We ran GAM on La2Co2NiPt in No. 51 (Pmma ordering, 0% unlike pairs) and found that its near-Fermi-level density of states (DOS, window half-width ≈ 0.4 eV) is 1.013 states/eV per atom, its spin polarization near the Fermi level is -43.43 % and its maximum spin magnetic moment on a single atom is 1.568 μB.
We ran GAM on CsInZnSe2 in Cmme (remark: doubtful: it includes the strain energy of another functional's geometry) and found that its formation enthalpy is -0.46 eV/atom.
We ran HSE06 on a 2D sheet of ordered GeSe0.5Te0.5 and found that its computed E_g^dir is 1.327 eV.
We ran vdW-DF-cx on WAlO4 in No. 65 (-1.5% uniaxial deformation along [010]) and found that its near-Fermi-level density of states (DOS, window half-width ≈ 0.2 eV) is 0.215 states/eV per atom.
We ran PET-OMat-S (machine-learned potential) on Co4Pd in No. 139 and found that its bulk modulus is 161 GPa.
We ran vdW-DF3-opt2 on ZrNb2WS8 in No. 156 and found that its atomic volume is 19.6 Å3/atom.
We ran SevenNet-l3i5+D3(BJ) (machine-learned potential) on TiSn3S8 in No. 156 and found that its lowest ω_opt(Γ) (< 0 if imaginary) is 17.35 1/cm.
When GaInAl2N4 in No. 12 is calculated with r²SCAN, the average nearest-neighbor distance at the 6-coordinate Ga site is 2.155 angstrom.
When RbB3S5 in No. 1 is calculated with HSE06, the computed E_g^dir is 3.621 eV.
When Ba4Ni in Fdd2 is calculated with r²SCAN, the atomic volume is 51.8 Å3/atom.
When Ba3HfGeO7 in No. 107 is calculated with SCAN (remark: doubtful: it includes the strain energy of another functional's geometry), the formation enthalpy is -3.08 eV/atom.
When Y2Pt2O5 in No. 84 is calculated with PBEsol, the m_e* is 1.28 mₑ.
We ran PBEsol on Y2LuScS6 in C2/m and found that its unit-cell parameter a is 12.05 angstrom, its b lattice parameter is 3.701 angstrom, its lattice constant c is 9.283 angstrom, its calculated density is 4.737 g/cm^3, its average nearest-neighbour interatomic distance is 2.589 angstrom and its angle β between the conventional lattice vectors a and c is 92.16 degrees.
When CoGa2S4 in No. 164 is calculated with r²SCAN+rVV10, the atomic volume is 19.0 Å3/atom.
When Ni3AgSn2Sb in No. 8 is calculated with WC, the atomic volume is 17.1 Å3/atom.
When RhPdIn2 in No. 221 is calculated with MACE-MPA-0 (machine-learned potential), the bulk modulus is 123 GPa.
We ran rev-vdW-DF2 on Mo2TiPtSe8 in No. 10 (at a pressure of 2 GPa) and found that its near-Fermi-level density of states (DOS, window half-width ≈ 0.4 eV) is 0.660 states/eV per atom.
When SrB2O3F2 in P31m is calculated with PBEsol (remark: doubtful), the harmonic average of the effective mass of holes over crystal directions is 1.757 mₑ.
We ran TASK on SiCl4 in No. 217 (at a pressure of 1.5 GPa) and found that its optical absorption threshold at 10 per micron is 8.145 eV, its reflectivity at 589 nm is 5.039 %, its refractive index at a wavelength of 589 nm is 1.579, its extinction coefficient κ (λ = 589 nm) is 0.000, its refractive index at a wavelength of 193 nm is 1.753 and its extinction coefficient κ (λ = 193 nm) is 0.000.
When KH2PO3S in No. 8 ((001)-plane biaxial strain: +1%) is calculated with PBEsol, the lowest ω_opt(Γ) (< 0 if imaginary) is 78.12 1/cm, the ⟨ε_∞⟩ is 2.775 and the mean long-wavelength refractive index is 1.666.
We ran SCAN on alpha-Ta2C in No. 164 and found that its near-Fermi-level density of states (DOS, window half-width ≈ 0.2 eV) is 0.233 states/eV per atom.
We ran B3LYP on SrGe2I6 in No. 12 and found that its computed E_g^dir is 3.522 eV.
We ran HSE06 on TiB12 in No. 225 (remark: doubtful: it includes the strain energy of another functional's geometry) and found that its formation enthalpy is -0.08 eV/atom.
We ran PBEsol0 on titanite-type CaGe2O5 in No. 15 ([100], [010] shear strain component = +3.6%) and found that its computed VBM–CBM gap is 5.28 eV.
When Rh5PtNi4 in No. 156 (-3.6% uniaxial deformation along [0001]) is calculated with PBEsol (remark: doubtful), the unit-cell parameter a is 2.675 angstrom, the lattice constant c is 20.19 angstrom, the calculated density is 12.53 g/cm^3, the average nearest-neighbour interatomic distance is 2.481 angstrom, the min. Pt–1NN distance is 2.675 angstrom and the d_max from Pt to its first coordination shell is 2.724 angstrom.
When Ga2B2P3Sb in R3m (+3% biaxial strain in the (0001) plane) is calculated with HSE06, the computed E_g^dir is 0.991 eV, the harmonic average of the effective mass of holes over crystal directions is 0.231 mₑ, the E(ε) − E(0) is 22.35 meV atom⁻¹ and the avg. in-plane stress (+ = tension) is 6.443 GPa.
When YPtAlGe in Cmcm (-4.5% biaxial strain in the (001) plane) is calculated with PBEsol, the near-Fermi-level density of states (DOS, window half-width ≈ 0.2 eV) is 0.423 states/eV per atom, the E(ε) − E(0) is 46.36 meV atom⁻¹ and the avg. in-plane stress (+ = tension) is -9.441 GPa.
When CaRuNi3O8 in R-3m is calculated with PBEsol (remark: doubtful), the atomic volume is 12.0 Å3/atom.
When TiCrP in No. 189 is calculated with HSE06, the atomic volume is 12.4 Å3/atom. In experiments on TiCrP (P-62m), the volume is 12.96 Å³/atom (diffraction).
We ran LDA on Zr6AlGa2N3 in C2/m and found that its near-Fermi-level density of states (DOS, window half-width ≈ 0.4 eV) is 0.383 states/eV per atom.
When Ta3Nb2W3 in No. 71 is calculated with PBEsol, the near-Fermi-level density of states (DOS, window half-width ≈ 0.2 eV) is 0.868 states/eV per atom.
When ZnScAlSe2Te2 in No. 5 is calculated with HSE06, the computed VBM–CBM gap is 1.58 eV.